DFT results

crystal & space group & case & functional & calculated band-gap energy [eV] & experiment \\
\hline
ZrSn2S4Se2 & C2/m & - & B1WC & 1.20 & - \\
Zr3Se5Te & R3 & (0001) in-plane biaxial strain of -4.5% & HSE06+D3(BJ) & 0.00 & - \\
Ga4SiC4 & P63mc & -0.75% biaxial strain in the (0001) plane & HSE & 1.61 & - \\
MgCdTe2 & Amm2 & - & DFT-LDA & 1.12 & - \\
Au5Ag4Sb & P3m1 & P = 16 GPa & GGA-PBEsol & 0.00 & - \\
Li3TaO4 & Pmma & - & DD-r²SCANH & 3.51 & Li3TaO4 (alloy, Fm-3m): band gap = 4.65 eV \\
Ni2CoAl4 & P4/mmm & - & r²SCAN & 0.00 & - \\
C10H6Tl2F4N4 & C2/m & P = 1 GPa & PBEsol+D3(BJ) & 1.70 & - \\